Computed values

At the PET-OMAD-S (machine-learned potential) level, In2Ga2N3As (space group Pm) (+0.75% uniaxial strain along [100]) shows a volume of 15.9 Å³ per atom.
In the lab, Ir (Fm-3m) shows a volume of 14.15 Å³/atom (diffraction). According to r²SCAN, Ir (space group Im-3m) has a volume of 14.9 Å³ per atom.